| compound | symmetry | lab value | theory | remark | result |
|---|---|---|---|---|---|
| Y2MgC2 | I4/mmm | - | r2SCAN meta-GGA | - | formation energy -0.20 eV per atom |
| SnLu<sub>2</sub>O<sub>4</sub> | P2<sub>1</sub>/c | - | r2SCAN+rVV10 | - | density 8.98 g/cm³; energy above competing phases 83 meV/atom; cohesive energy 6.58 eV/atom |
| VO<sub>2</sub>(M) | - | volume 9.79 Å³/atom (diffraction) | r2SCAN+U | - | volume 9.9 Å³ per atom |
| SiSeF8 | P1 | - | r2SCAN+rVV10 | - | density 3.03 g/cm³; energy above competing phases 6 meV/atom; cohesive energy 4.07 eV/atom |
| RuCu<sub>3</sub>S<sub>8</sub> | R-3 | - | derived from the RPA on formation and cohesion (on r2SCAN's orbitals) | - | formation energy per S atom by the RPA -0.45 eV |
| Mo<sub>2</sub>YN<sub>5</sub> | P42<sub>1</sub>2 | - | r2SCAN meta-GGA | - | volume 16.2 Å³ per atom |
| Mg3Rh2H12 | Pn-3 | - | r2SCAN meta-GGA | the crystal is unstable | energy to give off H2 0.28 eV per molecule |
| Ni3(PO4)2 | P21/c | volume 10.65 Å³/atom (diffraction) | r2SCAN meta-GGA | - | volume 11.8 Å³ per atom |
| IrFe<sub>4</sub> | I4/mmm | - | r2SCAN meta-GGA | - | bulk modulus 204 GPa |
| fluorite-type Al<sub>2</sub>Pt(331) surface | Fm-3m | - | r2SCAN meta-GGA | - | work function 4.45 eV |
| Co<sub>3</sub>Ta | P6<sub>3</sub>/mmc | - | r2SCAN meta-GGA | - | bulk modulus 213 GPa |
| MoCrGaTe<sub>4</sub> | P-1 | - | r2SCAN+rVV10 | the magnetic order is undecided | largest atomic moment 3.26 μB; magnetisation 0.20 T; size of the spin polarisation at Fermi level 48 %; lead of parallel spins over the best other order 0.0 meV per magnetic atom |
| RhLi<sub>4</sub>H<sub>4</sub> | I4/m | - | r2SCAN meta-GGA | - | formation energy -0.46 eV per atom |
| V<sub>2</sub>CaO<sub>6</sub> | Cmce | - | HSE06 hybrid DFT | - | theoretical band gap 4.49 eV |
| Ga<sub>5</sub>Cu<sub>2</sub>O<sub>2</sub>N | P2<sub>1</sub>/c | - | r2SCAN meta-GGA | - | formation energy -0.80 eV per atom |
| AlCr<sub>2</sub>(11-20) surface | P-3m1 | - | r2SCAN+rVV10 | - | work function 4.67 eV |
| PbMn<sub>4</sub>As<sub>2</sub> | P6<sub>3</sub>/mmc | - | r2SCAN with spin-orbit coupling in second variation | - | orbital moment of the most magnetic atom in r2SCAN 0.032 μB |
| NiCo2SnO6 | R3 | - | r2SCAN+U+rVV10 | - | largest atomic moment 1.65 μB; magnetisation 0.12 T; lead of parallel spins over the best other order -16 meV per magnetic atom |
| Cu<sub>3</sub>GdO<sub>3</sub> | P2/c | - | r2SCAN meta-GGA | - | volume 13.9 Å³ per atom |
| CuMg2InSe4 | Cm | - | r2SCAN+rVV10 | - | density 4.48 g/cm³; energy above competing phases 45 meV/atom; cohesive energy 3.61 eV/atom |
| TaPt2B | P21/m | - | r2SCAN meta-GGA | - | formation energy -0.65 eV per atom |
| RuAlSr<sub>2</sub>O<sub>6</sub> | Fm-3m | - | r2SCAN meta-GGA | - | magnetic moment 0.00 μB per atom |
| RhMo<sub>2</sub>B<sub>2</sub> | Immm | - | r2SCAN meta-GGA | - | volume 11.1 Å³ per atom |
| AlBiRa<sub>2</sub>O<sub>6</sub> | Fm-3m | - | HSE06 hybrid DFT | - | theoretical band gap 0.74 eV |